DFT results

According to DFT-r2SCAN, tetragonal As2BaSi2 [P42mc, tetragonal] has a computed direct band gap of 0.68 eV.
At the DFT-HSE06 level, monoclinic Li2S3Ti [C2/c, monoclinic] shows a computed direct band gap of 1.38 eV.
At the DFT-HSE06 level, monoclinic dicopper tin trisulfide (Cu2SnS3) [Cc, monoclinic] shows a computed direct band gap of 0.59 eV.
At the DFT-HSE06 level, orthorhombic AuCs2NaO2 [Ibam, orthorhombic] shows a computed direct band gap of 1.61 eV.
At the DFT-HSE06 level, trigonal MgP2Zn2 [P-3m1, trigonal] shows a computed direct band gap of 2.15 eV.
According to DFT-HSE06, rhombohedral Ge3MnSe4 [R3m, rhombohedral] has a computed direct band gap of 0.54 eV.
According to DFT-HSE06, LuYBi2O6 [R3] has a computed direct band gap of 4.44 eV.
At the DFT-HSE06 level, orthorhombic silver niobate (AgNbO3) [Ima2, orthorhombic] shows a computed direct band gap of 3.34 eV. Experiment gives AgNbO3 (Pbcm) a band gap of 2.8 eV (polycrystal, UV-vis absorption).
At the DFT-HSE06 level, trigonal Mg2O9Ta2Zn2 [P-3c1, trigonal] shows a computed direct band gap of 5.73 eV.
At the r2SCAN+rVV10 level, CsLaGeTe4 [P21] shows a computed direct band gap of 1.05 eV.
At the DFT-HSE06 level, cubic Ba3PbS4 [Pm-3m, cubic] shows a computed direct band gap of 2.27 eV, a D_calc of 4.97 g cm⁻³ and an energy above the convex hull of competing phases of 20 meV per atom.
According to DFT-HSE06, hexagonal strontium oxide (SrO) [P63/mmc, hexagonal] has a computed direct band gap of 5.09 eV. In experiments on SrO (NaCl structure, Fm-3m), the smallest direct gap is 5.79 eV (2 K, at X).